double perovskite Ba2CdWO6 [Fm-3m]; r2SCAN+U; theoretical density: 7.57 g/cm³; formation energy with respect to competing phases: -31 meV per atom
orthorhombic LiVO<sub>2</sub>(SO<sub>4</sub>) [Pna2<sub>1</sub>]; r2SCAN+U (remark: the crystal is unstable); anodic limit vs. Li: 4.09 V; onset voltage of reduction relative to lithium: 5.77 V
RbVF6 [F-43m]; r2SCAN+rVV10; heat of formation: -3.08 eV atom⁻¹
hexagonal GdSi<sub>2</sub> [P6/mmm]; DFT (r2SCAN); net magnetic moment μ: 0.00 μ_B/atom
monoclinic Yb<sub>2</sub>O<sub>3</sub> [C2/m]; r2SCAN+rVV10; volume: 12.8 Å³/atom [lab value: Yb2O3 (Ia-3): volume = 14.18 Å³/atom (diffraction)]
monoclinic K<sub>3</sub>NaTh<sub>2</sub>O<sub>6</sub> [C2/c]; DFT (r2SCAN); volume: 17.8 Å³/atom [lab value: volume = 17.76 Å³/atom (diffraction)]
trigonal Sr<sub>9</sub>Dy<sub>4</sub>Ga<sub>2</sub>O<sub>18</sub> [P-3c1]; hybrid DFT (HSE06) (remark: 4f moments left out); net magnetic moment μ: 0.00 μ_B/atom
monoclinic B<sub>2</sub>O<sub>3</sub> [C2]; DFT (r2SCAN); heat of formation: -2.50 eV atom⁻¹ [lab value: B2O3 (hexagonal, P3121): formation enthalpy = -1273.5 kJ/mol (298 K)]
tetragonal Cs<sub>2</sub>Ag<sub>2</sub>TiS<sub>4</sub> [P4<sub>2</sub>/mcm]; DFT (PBE); theoretical density: 4.20 g/cm³; formation energy with respect to competing phases: -46 meV per atom; energy of cohesion: 3.70 eV atom⁻¹
tetragonal CaFe<sub>2</sub>P<sub>2</sub> [I4/mmm], non-spin-polarized; DFT (r2SCAN); theoretical density: 4.94 g/cm³; energy of cohesion: 4.37 eV atom⁻¹; density of states at the Fermi energy: 0.338 per eV per atom
Mn7Al2O10 [P1]; r2SCAN+U; net magnetic moment μ: 0.00 μ_B/atom
Ca2MnTiN4 [R-3m]; DFT (r2SCAN); volume: 11.2 Å³/atom
hexagonal CaAuBi [P6<sub>3</sub>mc]; r2SCAN+rVV10; modulus of elasticity in shear: 27 GPa; elastic modulus: 71 GPa
monoclinic Na<sub>2</sub>Gd<sub>2</sub>HgO<sub>5</sub> [P2<sub>1</sub>/m]; DFT (r2SCAN); volume: 15.0 Å³/atom
tetragonal Yb<sub>4</sub>Sb<sub>2</sub>O [I4/mmm]; r2SCAN+rVV10; K<sub>0</sub>: 63 GPa
tetragonal BaIr<sub>2</sub>As<sub>2</sub> [I4/mmm]; DFT (r2SCAN); volume: 21.5 Å³/atom
tetragonal NaPdCrF<sub>6</sub> [P4<sub>2</sub>nm]; r2SCAN+U; net magnetic moment μ: 0.11 μ_B/atom
orthorhombic RbLi3BeO3 [No. 63]; G0W0@r2SCAN, before the exciton; calculated G0W0 band gap without excitonic effects: 7.28 eV
orthorhombic NaCu<sub>3</sub>O<sub>2</sub> [Ibam]; hybrid DFT (HSE06); calculated minimum direct band gap: 2.31 eV
hexagonal PrZn<sub>2</sub> [P6/mmm]; DFT (PBE) (remark: 4f moments left out); net magnetic moment μ: 0.00 μ_B/atom
chalcopyrite-type BeSiP<sub>2</sub>; hybrid DFT (HSE06); calculated minimum direct band gap: 1.87 eV
tetragonal ZrOSe [P4/nmm]; hybrid DFT (HSE06); calculated band-gap energy: 1.33 eV
AgI [P42/ncm]; r2SCAN+D4; theoretical density: 5.68 g/cm³; formation energy with respect to competing phases: 91 meV per atom [lab value: AgI (phase not stated): density = 5.68 g/cm³ (298 K)]
cubic Ra<sub>2</sub>BiI [Fd-3m]; hybrid DFT (HSE06); calculated minimum direct band gap: 1.35 eV
monoclinic TlCl<sub>3</sub> [C2/m]; r2SCAN+rVV10; modulus of elasticity in shear: 7 GPa; elastic modulus: 19 GPa
monoclinic Fe<sub>2</sub>O(AsO<sub>4</sub>) [Cc]; DFT (PBEsol); theoretical density: 4.57 g/cm³
monoclinic SiB<sub>6</sub>O<sub>11</sub> [C2]; DFT (r2SCAN); r2SCAN high-frequency relative permittivity: 1.61
tetragonal RbNaO [P4/nmm]; DFT (r2SCAN); volume: 17.8 Å³/atom
Y4CO2Se2 [R-3m]; DFT (r2SCAN); net magnetic moment μ: 0.00 μ_B/atom
rhombohedral Sr<sub>4</sub>Ni<sub>2</sub>V<sub>2</sub>O<sub>11</sub> [R32]; DFT (r2SCAN); calculated minimum direct band gap: 1.94 eV
melilite-type Ba<sub>2</sub>CoSi<sub>2</sub>O<sub>7</sub>; r2SCAN+U; theoretical density: 4.53 g/cm³; formation energy with respect to competing phases: -19 meV per atom
tetragonal LiSr<sub>2</sub>TiN<sub>3</sub> [P4/nmm]; DFT (r2SCAN); heat of formation: -1.11 eV atom⁻¹